{"compound": "Au1 In1 Mg1", "space_group": "F-43m, no. 216", "method": "SevenNet-l3i5 (machine-learned potential)", "bulk modulus [GPa]": 60}
{"compound": "Ba1 Bi2 Ca2", "space_group": "P-3m1, no. 164", "method": "DFT (PBEsol)", "remark": "without LO-TO splitting", "highest zone-center phonon frequency [cm-1]": 170}
{"compound": "O4 Sn1 Zr1", "space_group": "Cmmm, no. 65", "system": "external pressure of 4 GPa", "method": "HISS", "calculated band gap [eV]": 5.15}
{"compound": "La2 Na1 Te4 Tl1", "space_group": "P2/m, no. 10", "method": "AM05", "remark": "without LO-TO splitting", "highest zone-center phonon frequency [cm-1]": 145}
{"compound": "Ba1 F6 Si1", "space_group": "Fm-3m, no. 225", "system": "biaxially strained by +1.5% in the (001) plane", "method": "r²SCAN+D3(BJ)", "static dielectric constant": 4.7}
{"compound": "Nb1 Pd2 Sn1", "space_group": "Fm-3m, no. 225", "method": "WC", "density of states within about 0.2 eV of the Fermi level [states/eV per atom]": 0.698, "mean Fermi velocity [10⁵ m/s]": 3.872}
{"compound": "Ge2 La1 O7 Sc1", "space_group": "C2, no. 5", "method": "r²SCAN50", "calculated smallest direct gap [eV]": 9.199}
{"compound": "CaAg4Zn2", "space_group": "I4/mmm", "method": "HSE06 hybrid DFT", "remark": "without LO-TO splitting", "highest zone-center phonon frequency [cm-1]": 184}
{"compound": "Al1 Ga2 In1 Se3 Te1", "space_group": "Cm, no. 8", "system": "+1.6% (100) biaxial strain, out-of-plane dimension fixed", "method": "PET-MAD-S 1.6+D3(BJ) (machine-learned potential)", "lowest optical phonon at the zone centre (negative if imaginary) [cm⁻¹]": 48.78}
{"compound": "As3 B4 In1 P1 Sb1", "space_group": "P1, no. 1", "method": "r2SCAN meta-GGA", "volume [Å³/atom]": 16.4}
{"compound": "Ge1 Ir1", "space_group": "Pnma, no. 62", "measured": "a = 5.6, b = 3.494, c = 6.287 Å (295 K, powder X-ray diffraction, on the paper's own axes)", "method": "r2SCAN meta-GGA", "lattice constant a [Å]": 5.562, "lattice constant b [Å]": 3.597, "lattice constant c [Å]": 6.260, "density [g/cm³]": 14.05, "mean distance to the nearest neighbour [Å]": 2.480}
{"compound": "F6 Si1 Sr1", "space_group": "Fm-3m, no. 225", "method": "PBEsol+D3", "formation energy [eV/atom]": -3.53}
{"compound": "Mo3 Ti5", "space_group": "Cmmm, no. 65", "method": "HSE06 hybrid DFT", "density of states within about 0.2 eV of the Fermi level [states/eV per atom]": 0.808}
{"compound": "Mg2 Pd2 Y1", "space_group": "I4/mmm, no. 139", "method": "r2SCAN meta-GGA", "volume [Å³/atom]": 20.1}
{"compound": "Ge1 Si1", "space_group": "P-6m2, no. 187", "system": "external pressure of 1.5 GPa", "measured": "Si0.5Ge0.5 (alloy, amorphous): optical gap 1.43 eV (film, hydrogenated a-Si,Ge:H, about 50 at.% Ge, magnetron sputtered, Tauc plot)", "method": "GFN1-xTB (tight binding)", "calculated band gap [eV]": 0.22}
{"compound": "Mg1 S1 Se4 Te1 Zn5", "space_group": "Cm, no. 8", "method": "r2SCAN meta-GGA", "mean distance from S to its 4 nearest neighbours [Å]": 2.401, "mean distance from Te to its 4 nearest neighbours [Å]": 2.646}